DFT results

TiO2 (space group P42/nmc), at 2 GPa / DFT (PBE) / volume: 10.0 Å³ per atom [experimental value: TiO2 (P42/mnm) at ambient pressure: volume = 10.40 Å³/atom (diffraction)]
O3-NaCrO2 (space group R-3m) / PET-OMat-S (machine-learned potential) / volume: 10.8 Å³ per atom
tetragonal LaOI (space group P4/nmm, tetragonal) / PET-OMat-S+D3(BJ) (machine-learned potential) / volume: 25.7 Å³ per atom [experimental value: volume = 26.12 Å³/atom (diffraction)]
tetragonal ordered PbS0.5Se0.5 (space group P4/nmm, tetragonal) / r2SCAN meta-GGA / volume: 28.1 Å³ per atom
tetragonal ordered SrZr0.5Ti0.5O3 (space group P4mm, tetragonal) / DFT (PBEsol) / volume: 13.1 Å³ per atom
rhombohedral HfZrCN (space group R3m, rhombohedral), -3.6% biaxial strain in the (10-10) plane / CHGNet 0.3.0 (machine-learned potential) / volume: 12.0 Å³ per atom
triclinic Re3S4Cl (space group P-1, triclinic) / PET-OMAD-S+D3(BJ) (machine-learned potential) / volume: 18.7 Å³ per atom
tetragonal ordered Hf0.5Zr0.5Ge0.5Si0.5O4 (space group I-4, tetragonal), -1.6% uniaxial strain along [001] / DFT (PBE) / volume: 10.3 Å³ per atom
SnSiO4 (space group F-43m) / SevenNet-0 (machine-learned potential) / volume: 22.8 Å³ per atom
cubic RbHgF3 (space group Pm-3m, cubic), +1% biaxial strain in the (001) plane / DFT (PBE) / volume: 20.0 Å³ per atom [experimental value: unstrained RbHgF3 (Pm-3m): volume = 17.86 Å³/atom (diffraction)]
MoNb5N6 (space group P-6m2) / PET-OMat-S (machine-learned potential) / volume: 10.8 Å³ per atom
SnNiPF (space group P4/mmm), at 12 GPa / PET-OMat-S (machine-learned potential) / volume: 15.1 Å³ per atom
cinnabar HgTe / DFT (PBEsol) / volume: 30.0 Å³ per atom [experimental value: HgTe (F-43m): volume = 33.85 Å³/atom (diffraction)]
half-Heusler TiCoSb, -1% biaxial strain in the (111) plane / DFT (PBE) / volume: 17.0 Å³ per atom
tetragonal W3CrO12 (space group P4, tetragonal) / DFT (PBEsol) / volume: 13.1 Å³ per atom
trigonal La2YLuO6 (space group P3m1, trigonal), P3m1 order with 20% unlike pairs / SevenNet-0 (machine-learned potential) / volume: 14.9 Å³ per atom
rhombohedral Sb2STe2 (space group R3m, rhombohedral) / PBE+D3(BJ) / volume: 28.4 Å³ per atom
SnSi5C3Ge3 (space group P3m1) / PET-MAD-S 1.6 (machine-learned potential) / volume: 15.2 Å³ per atom
tetragonal Fe4AsPCl2 (space group P4mm, tetragonal), +2% biaxial strain in the (001) plane / PBE+D3(BJ) / volume: 17.4 Å³ per atom
2H-ScCuO2, at 3 GPa / DFT (PBE) / volume: 12.8 Å³ per atom [experimental value: ScCuO2 (P63/mmc) at ambient pressure: volume = 12.77 Å³/atom (100 K, diffraction)]
hcp Ta / DFT-LDA / volume: 17.6 Å³ per atom [experimental value: Ta (P-421m): volume = 18.41 Å³/atom (diffraction)]
TaNbP2 (space group P-6) / DFT (PBE) / volume: 18.1 Å³ per atom
cotunnite HfO2 (space group Pnma, orthorhombic), +1% biaxial strain in the (010) plane / DFT-LDA / volume: 9.6 Å³ per atom [experimental value: unstrained HfO2 (P21/c): volume = 11.53 Å³/atom (diffraction)]
tetragonal RbSr3AsSe2 (space group P4/mmm, tetragonal), -3% biaxial strain in the (001) plane / r2SCAN meta-GGA / volume: 35.1 Å³ per atom
cubic Sr2AlBiO6 (space group Fm-3m, cubic) / r2SCAN meta-GGA / volume: 12.6 Å³ per atom
antiperovskite Sc3BPb / r2SCAN meta-GGA / volume: 20.5 Å³ per atom [experimental value: volume = 19.75 Å³/atom (diffraction)]
monoclinic ordered Sn0.5Si0.5Pb4 (space group Cm, monoclinic) / DFT (PBE) / volume: 40.7 Å³ per atom
tetragonal Ruddlesden-Popper Sr3Hf2O7 (space group I4/mmm), at 1.5 GPa / DFT (PBEsol) / volume: 14.4 Å³ per atom
cubic HfCo2 (space group Fd-3m, cubic), -1% biaxial strain in the (001) plane / DFT (PBEsol) / volume: 12.9 Å³ per atom [experimental value: unstrained HfCo2 (Fd-3m): volume = 13.68 Å³/atom (diffraction)]
rhombohedral ordered RuGe0.25Si0.75 (space group R3, rhombohedral) / DFT (PBEsol) / volume: 13.2 Å³ per atom
SrPb (space group Cmcm), -1% uniaxial strain along [100] / DFT (PBEsol) / volume: 35.2 Å³ per atom [experimental value: unstrained SrPb (Cmcm): volume = 35.66 Å³/atom (diffraction)]
tetragonal Ba2FeNbO6 (space group P4/mmm, tetragonal) / DFT (PBEsol) (remark: not the ground state) / volume: 13.2 Å³ per atom